Computed values

Formula	Space group	Theory	Result	lab value
tetragonal Ti4BiSb	I4mm	r2SCAN	volume 19.9 Å³ per atom	-
tetragonal Y5Ga3	P4/ncc	r2SCAN	volume 25.9 Å³ per atom	volume 25.85 Å³/atom (diffraction)
triclinic V4O7F5	P1	r2SCAN+U shifted to the HSE06 gap	refractive index at 589 nm in a direction 23° from the a axis 2.17; 589 nm refractive index for polarization 27° off the c-axis 2.20; refractive index at 589 nm in a direction 19° from the b axis 2.41	-
tetragonal indium(I) bromide (InBr)	I41/amd	r2SCAN+rVV10	average QTAIM charge of In 0.69 e; average QTAIM charge of Br -0.69 e	-
orthorhombic YAgS2	Imma	r2SCAN	electron effective mass 0.30 m₀	-
C5H15NO6P2	P-1	r2SCAN+rVV10	C44 7.1 GPa; C55 5.9 GPa; C66 6.3 GPa; C14 3.0 GPa; C15 -0.6 GPa; C16 1.0 GPa	-
monoclinic FrTa(AsO4)2	C2/m	r2SCAN	volume 18.4 Å³ per atom	-
tetragonal Sr2Pt3Zn4Sn	P-4m2	r2SCAN	number of 5p electrons per tin atom in filled states 3.5; occupied Sn 5p band centre relative to E_F -3.06 eV	-
rhombohedral Cu3(PO4)F3	R3	r2SCAN+U	number of 2p electrons per fluorine atom in filled states 5.7; VBM-referenced center of mass of the occupied F 2p partial DOS -3.15 eV	-
monoclinic K2Ni(CO3)2·4H2O	P21/c	r2SCAN+U+rVV10	C46 -1.1 GPa	-
cubic CaUF6	Fm-3m	r2SCAN+U	energy above the ground-state hull 103 meV/atom; density 3.71 g/cc	-
tetragonal Ba2Ag4Zn3Al	P-4m2	r2SCAN	CIE 1976 lightness 89; a* -2; b* (CIELAB color) 2; C*_ab 3	-
epsilon-Ag3Sn	Pmmn	r2SCAN	C11 131 GPa; C12 73.7 GPa; C13 72.6 GPa; C22 124 GPa; C23 71.2 GPa; C33 118 GPa	-
monoclinic Hg3VTe2F6	C2/m	r2SCAN+U	magnitude of the V spin magnetic moment with spin-orbit coupling 0.79 μB; total spin moment (SOC included) 1.00 μB per formula unit	-
monoclinic Tl2La2PaS6	C2/m	HSE06	computed bandgap 2.12 eV	-
monoclinic SrLaAgTe3	P21/m	r2SCAN+rVV10	effective hole mass parallel to b 0.29 m₀; effective hole mass along a direction tilted 5° from the normal to the b–c plane 5.1 m₀; hole effective mass m_h* at 5° from [001] 19 m₀	-
tetragonal Ca2Ag6P5	I4/mmm	r2SCAN	unscreened Drude plasma energy 3.10 eV; smallest principal value of unscreened ħω_p 2.67 eV; lowest-energy plasmon 13.68 eV; fraction of incident sunlight absorbed by an opaque specimen 60 %; luminous transmittance T_lum for a 10 nm thin film 43 %; width of the hyperbolic frequency range 0.00 eV	-
orthorhombic MnScInTe3	Cmcm	r2SCAN+rVV10	pressure derivative of the band gap -105 meV/GPa; computed band-gap deformation potential dE_g/d ln V 2.98 eV; computed slope of the minimum direct gap vs. ln(V/V_0) 2.46 eV; logarithmic derivative of the magnetic moment with respect to volume 0.10; incompressibility K 28.4 GPa	-
Ac2RuO5	I4/m	r2SCAN	volume 16.2 Å³ per atom	-
tetragonal ThPS	P4/nmm	r2SCAN	average Bader volume per Th atom 20.0 Å^3; average Bader volume per P atom 20.6 Å^3; average Bader volume per S atom 24.3 Å^3	-
trigonal HfNi2P2	P-3m1	r2SCAN	reflectance trough wavelength 470 nm; R at the reflectance dip 39 %	-
orthorhombic Cr6NiIr5	Immm	r2SCAN	bulk resistivity times mean free path along the axis where the product is largest 13.3 ×10⁻¹⁶ Ω m²	-
orthorhombic Ca2Bi3	Immm	r2SCAN+rVV10	volume 31.8 Å³ per atom	-
AgSbSeS	P4/mmm	r2SCAN	interband imaginary permittivity ε″ at 3 eV 6.9; interband imaginary permittivity ε″ at 5 eV 7.7	-